{"formula": "Ni12 Pd8 Si6 W3", "sg": "Fm-3m", "xc": "PBE", "net magnetic moment [μB/atom]": 0.00}
{"formula": "CuCrTiS4", "sg": "Ima2", "xc": "BLYP", "net magnetic moment [μB/atom]": 0.42}
{"formula": "melilite-type Ba2FeSi2O7", "experiment": "saturation moment per atom 0.3217 μB (tetragonal melilite, single crystal, 0.6 K, pulsed-field magnetization)", "xc": "PBE+U", "net magnetic moment [μB/atom]": 0.00}
{"formula": "As1 Cr1 S4", "case": "two-dimensional (2D) nanosheet", "xc": "PBEsol", "remark": "not the ground state; doubtful: the k-mesh, or the interpolation on it, may be too coarse", "net magnetic moment [μB/atom]": 0.48}
{"formula": "H2NiO2", "sg": "P-3m1", "case": "at 2 GPa", "xc": "B3LYP", "net magnetic moment [μB/atom]": 0.40}
{"formula": "TaReS4", "sg": "P-6m2", "xc": "PBE+D3(BJ)", "net magnetic moment [μB/atom]": 0.04}
{"formula": "F18 Na6 Ti1 V2", "sg": "P-3m1", "xc": "PBE+U", "net magnetic moment [μB/atom]": 0.07}
{"formula": "Ni9 Sb8 Zn7", "sg": "Fm-3m", "xc": "PBE", "net magnetic moment [μB/atom]": 0.00}
{"formula": "NaTiO2", "sg": "R-3m", "xc": "LDA", "net magnetic moment [μB/atom]": 0.00}
{"formula": "Ca1 Fe1 Nd2 O6", "sg": "R-3", "xc": "PBEsol", "net magnetic moment [μB/atom]": 0.78}
{"formula": "CaFe2Si4O12", "sg": "C2", "xc": "r2SCAN", "net magnetic moment [μB/atom]": 0.00}
{"formula": "RuFe5Pt2", "sg": "Cmmm", "xc": "WC", "net magnetic moment [μB/atom]": 1.73}
{"formula": "Fe1 Li2 O3", "sg": "C2/m", "xc": "PBEsol", "net magnetic moment [μB/atom]": 0.33}
{"formula": "Al3 Cu2 O8 Sc1", "sg": "R-3m", "xc": "PBEsol", "net magnetic moment [μB/atom]": 0.14}
{"formula": "Co3 Ta1", "sg": "Pm-3m", "case": "in the unit cell of TaRu3", "xc": "WC", "net magnetic moment [μB/atom]": 0.46}
{"formula": "Ce1 Li2 P2", "sg": "P4/nmm", "case": "in the unit cell of CeRh2P2", "xc": "PBEsol", "net magnetic moment [μB/atom]": 0.16}